Simulation summary

In the lab, CuFeO2 (R-3m) shows a bulk modulus of 148 GPa (powder, high-pressure X-ray diffraction). Calculations on CuFeO2 (R3c) with r2SCAN+U yield an incompressibility of 57 GPa.
With HSE06, we obtain for tavorite-type V(PO4)F a modulus of elasticity (HSE06) of 139 GPa, a HSE06 shear modulus G of 57 GPa, a Heyd–Scuseria–Ernzerhof (HSE06) bulk modulus B of 82 GPa and a specific modulus of 41.7 GPa cm³/g.